{"formula": "L21 Cu2InNd", "experiment": "volume = 19.19 Å³/atom (diffraction)", "xc": "PBEsol", "volume [Å³ per atom]": 18.4}
{"formula": "Al2Ir4MoNb", "sg": "P4/mmm", "xc": "r2SCAN", "volume [Å³ per atom]": 14.4}
{"formula": "Zn2CdBeS2Te2", "sg": "Pm", "xc": "HSE06", "volume [Å³ per atom]": 24.1}
{"formula": "Ni4Au2Cu3", "sg": "C2/m", "xc": "r2SCAN", "volume [Å³ per atom]": 12.4}
{"formula": "GeO8SiSnZr", "sg": "I-4m2", "xc": "BLYP", "volume [Å³ per atom]": 12.2}
{"formula": "PbS5Sr4", "sg": "I4/mmm", "xc": "PET-MAD-S 1.6 (machine-learned potential)", "volume [Å³ per atom]": 27.5}
{"formula": "Mo2Ti2V", "sg": "R-3m", "xc": "MACE-MPA-0 (machine-learned potential)", "volume [Å³ per atom]": 15.6}
{"formula": "IrRu3O8", "sg": "Immm", "xc": "r2SCAN+rVV10", "volume [Å³ per atom]": 10.4}
{"formula": "MgSbSe2Br", "sg": "C2/m", "xc": "PBEsol", "volume [Å³ per atom]": 25.4}
{"formula": "HfGe3O8", "sg": "P2", "xc": "PBEsol", "volume [Å³ per atom]": 9.9}
{"formula": "Al4CuNi7Ti4", "sg": "P-43m", "xc": "EAM (force field)", "volume [Å³ per atom]": 14.0}
{"formula": "Bi2Sb4Se9", "sg": "P-1", "xc": "PET-OMat-S+D3(BJ) (machine-learned potential)", "volume [Å³ per atom]": 27.1}